Formula	Symmetry	System	Theory	Result	measured
Rb2CaZnF6	P4/mmm	-	PBEsol	lattice parameter a 4.325 Å; lattice parameter c 8.426 Å	-
ordered TiTa0.5Nb0.5Ru2	P4/mmm	-	PBEsol	lattice parameter a 4.375 Å; lattice parameter c 6.197 Å	-
ordered W0.5Mo0.5Si2	-	film with its surfaces parallel to the (100) planes, approximately 8 Å in thickness, {001}-oriented with respect to the parent tetragonal axes	PBEsol	lattice parameter a 3.198 Å; lattice parameter b 6.396 Å; average nearest-neighbor distance 2.539 Å; distance between the outermost atomic planes 6.328 Å	-
HfWN2	P-6m2	-	PBEsol	lattice parameter a 2.918 Å; lattice parameter c 5.849 Å; calculated density 15.02 g/cm^3; average nearest-neighbor distance 2.189 Å; closest atom–atom distance 2.145 Å	-
ordered WGe0.5Si1.5	Amm2	-	PBE	lattice parameter a 4.608 Å; lattice parameter b 4.609 Å; lattice parameter c 7.969 Å; calculated density 10.29 g/cm^3; average nearest-neighbor distance 2.627 Å; closest atom–atom distance 2.604 Å	-
K2WCl6	Fm-3m	-	r2SCAN	lattice parameter a 9.774 Å; calculated density 3.377 g/cm^3; average nearest-neighbor distance 2.610 Å; mean nearest-neighbor distance dNN(Cl) 2.369 Å	a = 9.88 Å (K2PtCl6 type)
L12 Fe3Ga	-	-	PBE	lattice parameter a 3.663 Å; calculated density 8.016 g/cm^3; average nearest-neighbor distance 2.590 Å; closest atom–atom distance 2.590 Å	a = 3.701 Å (diffraction)
4H-SnS2	P63mc	Cl substituting for S (site 2 of 2), 1 in 16	PBE+D3(BJ)	lattice parameter a 3.686 Å; lattice parameter c 11.63 Å; average bond length at the dopant site (3 nearest neighbors) 2.753 Å; ΔV_atom/V_atom 0.957 %	-
WSeS	C2/m	P substituting for S (site 1 of 2), 1 in 8	PBE+D3(BJ)	lattice parameter a 25.24 Å; lattice parameter b 3.229 Å; lattice parameter c 5.578 Å; average bond length at the dopant site (3 nearest neighbors) 2.410 Å; ΔV_atom/V_atom -0.738 %	-
Si4C	I-4m2	antimony dopant on a silicon site (SbSi) (site 5 of 5), 12.5% Sb substitution	r2SCAN	lattice parameter a 3.599 Å; lattice parameter c 25.97 Å; average bond length at the dopant site (4 nearest neighbors) 2.538 Å; ΔV_atom/V_atom 6.866 %	-
ordered Ta0.75Nb0.25NO	Cm	-	r2SCAN	lattice parameter a 13.05 Å; lattice parameter b 3.858 Å; lattice parameter c 6.733 Å	-
Ge2Si3C3Sn2	P3m1	boron dopant on a carbon site (BC) (site 1 of 3), 1/9 substitution	PBEsol	lattice parameter a 3.583 Å; lattice parameter c 15.01 Å; mean dopant–nearest-neighbour distance 1.940 Å; ΔV_atom/V_atom 0.540 %	-
ordered In0.5Ga0.375Al0.125N	P3m1	tin dopant on an indium site (SnIn) (site 2 of 4), 1/12 substitution	r2SCAN	lattice parameter a 3.352 Å; lattice parameter c 22.04 Å; average bond length at the dopant site (4 nearest neighbors) 2.074 Å; ΔV_atom/V_atom 0.300 %	-
GaSb	-	film with its surfaces parallel to the (110) planes, ≈13-Å-thick layer	PBE	lattice parameter a 4.395 Å; lattice parameter b 6.215 Å; average nearest-neighbor distance 2.681 Å; distance between the outermost atomic planes 11.55 Å	-
FePd	R-3m	-	PBE	lattice parameter a 2.715 Å; lattice parameter c 13.06 Å	-
ordered InP0.5As0.5	C222	biaxial ε∥ = +1% in (110) ∥ {100}_cubic	PBE	lattice parameter a 6.000 Å; lattice parameter b 6.137 Å; lattice parameter c 6.131 Å	-
TiTa2NbAl12	Pmmm	-	r2SCAN	lattice parameter a 3.825 Å; lattice parameter b 7.660 Å; lattice parameter c 8.546 Å	-
cubic BP	-	-	LDA	lattice parameter a 4.493 Å; calculated density 3.059 g/cm^3; average nearest-neighbor distance 1.946 Å; mean B–neighbor distance (4 nearest neighbors) 1.946 Å	a = 4.54 Å (zincblende, 298 K), density 2.9 g/cm³ (sphalerite, low-temperature form)
ordered Si0.5Ge0.5O2	Pnc2	-	r2SCAN	lattice parameter a 4.639 Å; lattice parameter b 4.196 Å; lattice parameter c 5.181 Å	-
β-BaZn2As2	I4/mmm	-	r2SCAN	lattice parameter a 4.114 Å; lattice parameter c 13.64 Å	a = 4.12, c = 13.578 Å (powder, XRD)
ordered Sn0.5Ge0.25Si0.25	Pmm2	arsenic dopant on a tin site (AsSn) (next to 2 Ge and 2 Sn), doped with 12.5% arsenic and biaxially strained by +0.5% in the (001) plane (tetragonal {001})	LDA	lattice parameter a 4.213 Å; lattice parameter b 4.266 Å; lattice parameter c 5.940 Å; average bond length at the dopant site (4 nearest neighbors) 2.632 Å; ΔV_atom/V_atom -1.012 %	-
ordered Ta0.5Nb0.5Sb	Imm2	-	PBE	lattice parameter a 3.721 Å; lattice parameter b 3.749 Å; lattice parameter c 12.28 Å; calculated density 10.03 g/cm^3; average nearest-neighbor distance 2.803 Å; closest atom–atom distance 2.799 Å	-
ordered Hf0.4Zr0.2Ti0.4N	Imm2	-	r2SCAN	lattice parameter a 3.136 Å; lattice parameter b 4.448 Å; lattice parameter c 15.64 Å; calculated density 9.348 g/cm^3; average nearest-neighbor distance 2.184 Å; mean Ti–neighbor distance (6 nearest neighbors) 2.194 Å	-
wurtzite InSb	-	-	PBE	lattice parameter a 4.680 Å; lattice parameter c 7.700 Å	InSb (P63mc): a = 4.571, c = 7.522 Å (nanostructure, X-ray diffraction)